| Compound | Space group | Theory | Volume [Å³ per atom] | expt. |
|---|---|---|---|---|
| TlNdP4O12 | P21/c | DFT-r2SCAN | 14.0 | - |
| NbMn4Fe | F-43m | DFT-r2SCAN | 13.3 | - |
| NH₄MnCl₃ | P2₁/c | r2SCAN+U+rVV10 | 14.7 | - |
| sodium lithium magnesium silicide NaLiMgSi | F4̄3m | DFT-r2SCAN | 18.1 | - |
| yttrium silver silicide Y₂AgSi₃ | Fmmm | DFT-r2SCAN | 19.9 | - |
| intermetallic Zr₆Fe₂Ir | Immm | DFT-r2SCAN | 19.2 | - |
| Ag₆Se₂S | P4₂/mnm | DFT-r2SCAN | 23.3 | - |
| intermetallic Y₃IrPtIn₃ | P6̄ | DFT-r2SCAN | 23.1 | - |
| BaY₄Si₅O₁₇ | P2₁/m | DFT-r2SCAN | 13.4 | - |
| Am₃Si₆N₁₁ | P4bm | DFT-r2SCAN | 12.2 | - |
| intermetallic Hf₂TiRh₃ | Immm | DFT-r2SCAN | 16.7 | - |
| intermetallic MgCu₄In | F4̄3m | DFT-r2SCAN | 14.2 | - |
| silver copper selenide AgCu₃Se₃ | R3̄ | DFT-r2SCAN | 19.1 | - |
| intermetallic Sr₃ZnIn₂ | Cmmm | DFT-r2SCAN | 32.2 | - |
| NH4(C2HO4)(C2H2O4)·2H2O | P-1 | r2SCAN+rVV10 | 8.3 | volume = 8.80 Å³/atom (100 K, diffraction) |
| ordered Rb₀.₅Li₀.₅BiMo₂O₈ | C2/c | DFT-r2SCAN | 14.1 | volume = 14.03 Å³/atom (diffraction) |
| ordered Cs₁.₅K₀.₅CdPb | Pm | DFT-r2SCAN | 45.9 | - |
| Al(NH₃)₂Br₃ | C2/m | r2SCAN+rVV10 | 13.8 | - |
| La₂YAu₂Zn₂Si₄ | Immm | DFT-r2SCAN | 20.4 | - |
| La4SiTe3 | P2/c | r2SCAN+rVV10 | 33.1 | - |
| cesium gold protactinium sulfide CsAuPaS₃ | Cmcm | r2SCAN+rVV10 | 27.5 | - |
| PdC₁₀N₂H₈Br₂Cl₂ | P1̄ | r2SCAN+rVV10 | 13.6 | volume = 14.00 Å³/atom (150 K, diffraction) |
| nickel chromium tin oxide Ni₂CrSnO₆ | R3 | r2SCAN+U | 10.2 | - |
| Mn₂Fe₅SiB₂ | P4/mbm | DFT-r2SCAN | 10.1 | - |
| sodium lead manganese chloride NaPbMnCl₆ | C2 | r2SCAN+U+rVV10 | 25.9 | - |
| copper silicide Cu₆Si | R3̄m | DFT-r2SCAN | 11.6 | - |
| intermetallic Mg₃Hf₂In₃ | Pmmm | DFT-r2SCAN | 21.1 | - |
| TlAsO₂ | Cc | r2SCAN+rVV10 | 18.3 | - |
| platinum titanium sulfide Pt₂TiS₆ | C2/m | r2SCAN+rVV10 | 19.8 | - |
| rubidium zinc gold selenide RbZnAuSe₂ | Cmme | r2SCAN+rVV10 | 26.9 | - |
| Zr₃As₂P | Immm | DFT-r2SCAN | 19.8 | - |
| intermetallic Ba₂InBi₄ | I4/mmm | r2SCAN+rVV10 | 36.4 | - |